{"formula": "GeTe", "case": "sheet", "xc": "optB88-vdW", "min. optical phonon freq. at Γ (imag. as negative) [1/cm]": 61.23}
{"formula": "Au1 Sn3", "sg": "Pm-3m, No. 221", "xc": "PBEsol", "min. optical phonon freq. at Γ (imag. as negative) [1/cm]": 36.23}
{"formula": "Hg2 Se1 Te1", "sg": "P-4m2, No. 115", "case": "[110], [001] shear strain component = +3.6%", "xc": "PBE", "min. optical phonon freq. at Γ (imag. as negative) [1/cm]": 17.52}
{"formula": "HfZrN2", "sg": "P4/mmm", "case": "-2% uniaxial strain along [100]", "xc": "rev-vdW-DF2", "min. optical phonon freq. at Γ (imag. as negative) [1/cm]": 177.1}
{"formula": "Hf3 O8 Zr1", "sg": "P1, No. 1", "xc": "SevenNet-l3i5+D3(BJ) (machine-learned potential)", "min. optical phonon freq. at Γ (imag. as negative) [1/cm]": 117.5}
{"formula": "Al1 Bi1 Lu1 O6 Sc1", "sg": "R3, No. 146", "case": "in the unit cell of ScGaBiAlO6", "xc": "PBE", "min. optical phonon freq. at Γ (imag. as negative) [1/cm]": 109.0}
{"formula": "beta-tin nitride", "sg": "P63/m, No. 176", "xc": "PET-OMAD-S+D3(BJ) (machine-learned potential)", "min. optical phonon freq. at Γ (imag. as negative) [1/cm]": -272.6}
{"formula": "gallium nitride", "sg": "P63/mmc, No. 194", "xc": "rev-vdW-DF2", "remark": "doubtful", "min. optical phonon freq. at Γ (imag. as negative) [1/cm]": 13.15}
{"formula": "Ca1 Cl4 Hg1", "case": "2D sheet", "xc": "PBEsol", "remark": "doubtful", "min. optical phonon freq. at Γ (imag. as negative) [1/cm]": 24.74}
{"formula": "Hg1 Mg2 S2 Se1", "sg": "P3m1, No. 156", "case": "in the unit cell of Cd2HgS2Se", "xc": "MACE-MPA-0 (machine-learned potential)", "min. optical phonon freq. at Γ (imag. as negative) [1/cm]": 38.57}
{"formula": "ZrSiC2", "sg": "R3m", "case": "+0.75% uniaxial strain along [0001]", "xc": "PBEsol", "min. optical phonon freq. at Γ (imag. as negative) [1/cm]": 128.6}
{"formula": "Ga4 N3 P1", "sg": "P-43m, No. 215", "xc": "LDA", "min. optical phonon freq. at Γ (imag. as negative) [1/cm]": 154.2}
{"formula": "Bi1 In1 O2", "sg": "P4mm, No. 99", "xc": "PBE", "min. optical phonon freq. at Γ (imag. as negative) [1/cm]": 86.08}
{"formula": "Ga1 Na1 Se1 Te1", "sg": "P-6m2, No. 187", "xc": "PBE+D3(BJ)", "min. optical phonon freq. at Γ (imag. as negative) [1/cm]": -46.25}
{"formula": "C2 Cd2 W1", "sg": "Imm2, No. 44", "xc": "MACE-MPA-0 (machine-learned potential)", "remark": "doubtful: it relaxed to a cell whose proportions differ from the given one's by over 8%", "min. optical phonon freq. at Γ (imag. as negative) [1/cm]": 49.63}
{"formula": "wurtzite boron nitride", "case": "-3% [0001] uniaxial strain", "expt.": "unstrained BN (cubic): electronic permittivity 4.5 (polycrystal, 298 K, hot-pressed compact of crystallites, infrared reflectivity oscillator analysis)", "xc": "LDA", "min. optical phonon freq. at Γ (imag. as negative) [1/cm]": 476.2, "relative permittivity ε_r (electronic contribution, averaged over directions)": 4.547}
{"formula": "Cd2 Mg1 Se1 Te2", "sg": "Cm, No. 8", "xc": "MACE-MPA-0+D3(BJ) (machine-learned potential)", "min. optical phonon freq. at Γ (imag. as negative) [1/cm]": 32.27}
{"formula": "Ag1 Al1 Li2", "sg": "Fm-3m, No. 225", "case": "in the unit cell of Li2AgSn", "xc": "RPBE", "min. optical phonon freq. at Γ (imag. as negative) [1/cm]": 80.54}
{"formula": "C1 Hf1 Pb1 Sn1", "sg": "P3m1, No. 156", "xc": "SevenNet-0 (machine-learned potential)", "min. optical phonon freq. at Γ (imag. as negative) [1/cm]": -28.47}
{"formula": "cubic cobalt monogermanide", "case": "under an applied pressure of 6 GPa", "xc": "LDA", "min. optical phonon freq. at Γ (imag. as negative) [1/cm]": 152.6}
{"formula": "beta-Si3N4", "sg": "P63/m", "case": "+2.4% biaxial strain in the (0001) plane", "expt.": "unstrained Si3N4 (P63/m): electronic permittivity 4", "xc": "PBEsol", "min. optical phonon freq. at Γ (imag. as negative) [1/cm]": 187.3, "relative permittivity ε_r (electronic contribution, averaged over directions)": 4.378}
{"formula": "hcp iron", "sg": "P63/mmc, No. 194", "case": "biaxial ε_∥ = +0.5%, (0001) plane", "xc": "PBEsol", "min. optical phonon freq. at Γ (imag. as negative) [1/cm]": 245.4}
{"formula": "Cd1 Se2 Zn1", "sg": "Pmc21, No. 26", "xc": "PBE", "min. optical phonon freq. at Γ (imag. as negative) [1/cm]": 38.72}
{"formula": "Ag2 Al1 Cu1", "sg": "P4/mmm, No. 123", "case": "under an applied pressure of 4 GPa", "xc": "MACE-MPA-0 (machine-learned potential)", "min. optical phonon freq. at Γ (imag. as negative) [1/cm]": 92.23}
{"formula": "B1 P2 Sb1", "sg": "R3m, No. 160", "xc": "PET-OMat-S (machine-learned potential)", "min. optical phonon freq. at Γ (imag. as negative) [1/cm]": 89.09}
{"formula": "Al1 Br2 Cl2 Li1", "sg": "Cm, No. 8", "xc": "PET-OMAD-S+D3(BJ) (machine-learned potential)", "min. optical phonon freq. at Γ (imag. as negative) [1/cm]": 93.64}
{"formula": "In2 Li4 Pb1 Sn1", "sg": "R-3m, No. 166", "xc": "SevenNet-l3i5 (machine-learned potential)", "min. optical phonon freq. at Γ (imag. as negative) [1/cm]": 33.36}
{"formula": "Al2 C4 Ti3 V3", "sg": "P3m1, No. 156", "xc": "PET-OMAD-S (machine-learned potential)", "min. optical phonon freq. at Γ (imag. as negative) [1/cm]": 79.45}
{"formula": "A15 Mo3Os", "sg": "Pm-3n", "case": "+2.4% biaxial strain in the (001) plane, other dimensions held", "xc": "PET-OMat-S (machine-learned potential)", "min. optical phonon freq. at Γ (imag. as negative) [1/cm]": 98.42}
{"formula": "hexagonal diamond Si", "sg": "P63/mmc", "case": "-2.25% biaxial strain in the (0001) plane", "xc": "modified Tersoff (force field)", "min. optical phonon freq. at Γ (imag. as negative) [1/cm]": 188.8}
{"formula": "TaWAl", "sg": "P-6m2", "xc": "EAM (force field)", "min. optical phonon freq. at Γ (imag. as negative) [1/cm]": -98.28}
{"formula": "anatase titanium dioxide", "case": "biaxial ε_∥ = -3%, (001) plane", "expt.": "unstrained TiO2 (anatase, I41/amd): electronic permittivity 6.25 (single crystal, from square of refractive index), refractive index 2.55 (powder), size of the birefringence 0.073 (at 589 nm)", "xc": "PBEsol", "min. optical phonon freq. at Γ (imag. as negative) [1/cm]": 132.9, "relative permittivity ε_r (electronic contribution, averaged over directions)": 6.566, "directionally averaged long-wavelength refractive index": 2.562, "extraordinary minus ordinary refractive index": -0.132}